Simulation summary

At the HSE (33% exact exchange) defect energies in mass action level, Zn-doped GaAs (10^18 cm⁻³) grown at 650 °C with an anion share of 0.5 (remark: an upper limit) shows a log10 of the compensating charge per cm³ of 12.

According to DFT-r2SCAN, Mo2VS4 (C2/m, monoclinic) has a calculated band gap of 0.1 eV.

According to DFT-r2SCAN, a PdBaSb(10-12) slab (P63/mmc, hexagonal) has a work function of 3.6 eV.

According to DFT-r2SCAN, CaHPO4 (Cmc21, orthorhombic) has a density of 2.78 g/cm³, an energy above competing phases of 108 meV/atom and a cohesive energy of 5.22 eV/atom. Experiment gives CaHPO4 (monetite, P-1) a density of 2.929 g/cm³ (specific gravity).

According to DFT-PBEsol, ZrBe2 (P6/mmm) has a calculated band gap of 0.0 eV.

At the DFT-r2SCAN level, Be2Cu5Mn (I4/mmm, tetragonal) shows a volume of 11 Å³ per atom.

At the r2SCAN+rVV10 level, CdTa2C (P63/mmc, hexagonal) shows a magnetic moment of 0.0 μB per atom.

At the DFT-PBE level, BiZrY (P4/nmm, tetragonal) shows a volume of 27 Å³ per atom.

According to r2SCAN+rVV10, ScSeCl (Pmmn, orthorhombic) has a density of 3.58 g/cm³, an energy above competing phases of 13 meV/atom and a cohesive energy of 4.94 eV/atom.

According to our DFT code (PBE-D3), SiMe(CF3)(NMe2)2, 100 °C has a saddle energy on oxide of 0.10 eV, a reaction energy on oxide of -0.65 eV and a log10 of the selectivity for oxide of 8.01.

According to DFT-r2SCAN, MgTeF6 (R-3, rhombohedral) has a depth of the self-trapped hole's level of 3.49 eV and a hole self-trapping energy of 1.67 eV.

According to r2SCAN+rVV10, Na3ErCl6 (Pca21) has a volume of 25 Å³ per atom. In the lab, Na3ErCl6 (P21/c) shows a volume of 25.21 Å³/atom (diffraction).

At the DFT-r2SCAN level, Si: silicon with 5 H added, structure 99509b shows an energy from the start of -1.43 eV.

At the DFT-PBE level, Cu4Pd (P42/m, tetragonal) shows a density of 9.43 g/cm³, an energy above competing phases of 10 meV/atom, a cohesive energy of 3.63 eV/atom and a states at Fermi level of 0.32 per eV per atom.

According to optB86b-vdW, ZrCl (P-3m1, trigonal) has an exfoliation energy of 20.8 meV/Å².

At the DFT-r2SCAN level, AcInO3 (Pnma) shows a density of 8.79 g/cm³, an energy above competing phases of -63 meV/atom and a cohesive energy of 5.68 eV/atom.

According to RPBE, the (10-10) facet of breithauptite (NiSb) (P63/mmc, hexagonal) has an adsorption energy of H by RPBE of -0.09 eV, an adsorption energy of CH3 by RPBE of 1.12 eV and an adsorption energy of H less that of CH3 by RPBE of -1.21 eV.

At the DFT-r2SCAN level, HgPd4 (I4/m, tetragonal) (remark: the magnetic order is undecided) shows a largest atomic moment of 0.11 μB, a magnetisation of 0.06 T, a size of the spin polarisation at Fermi level of 54 % and a lead of parallel spins over the best other order of 1 meV per magnetic atom.

At the r2SCAN+rVV10 level, a NiLa(010) slab (Cmcm, orthorhombic) (ISPIN = 1) shows a work function of 2.5 eV.

At the DFT-HSE06 level, Cs2Sn2O3 (I213) shows a calculated least direct gap of 2.15 eV.

According to DFT-r2SCAN, Hf2Pb2B (P-3m1) has a volume of 22 Å³ per atom.

At the DFT-r2SCAN level, Pd4Nd8PbBa3O20 (Pnc2, orthorhombic) shows a density of 7.72 g/cm³ and an energy above competing phases of 19 meV/atom.

At the VASP (PBEsol with hybrid band edges) level, WS2, doped with 10^20.28 cm⁻³ Nb, grown at 900 °C with anion share 0 shows a log10 of the holes per cm³ of 19.43 and a supersaturation of 0.207 eV.

At the optB86b-vdW level, SnTlF3 (R3c, rhombohedral) shows a density of 6.33 g/cm³ and an energy above competing phases of 13 meV/atom.

At the LDA against the same mixture level, delta-Ni2Si (compare: mixture) shows an energy in LDA above the mixture of its competing phases of -47 meV per atom.

At the DFT-r2SCAN level, ScReB4 (Cmmm) shows a volume of 10 Å³ per atom.

At the r2SCAN+rVV10 level, a Pb3Pt2(0001) slab (P-3m1, trigonal) shows a work function of 3.8 eV.

At the r2SCAN+rVV10 level, CuBa2O2I (Pmmn, orthorhombic) (remark: without LO-TO splitting) shows a highest zone-center phonon of 666 cm⁻¹.

At the DFT-HSE06 level, LaSb2O4Cl (P4/mmm) shows a calculated band gap of 1.5 eV.

At the DFT-r2SCAN level, InScS2 (R-3m, rhombohedral) shows a formation energy of -1.5 eV per atom.

At the DFT-r2SCAN level, Ga2Ti2C (R-3m, rhombohedral) shows a volume of 15 Å³ per atom.

At the r2SCAN+rVV10 level, Ce2BCN (Cmcm, orthorhombic) shows a density of 7.29 g/cm³, an energy above competing phases of 22 meV/atom, a cohesive energy of 6.50 eV/atom and a states at Fermi level of 0.71 per eV per atom.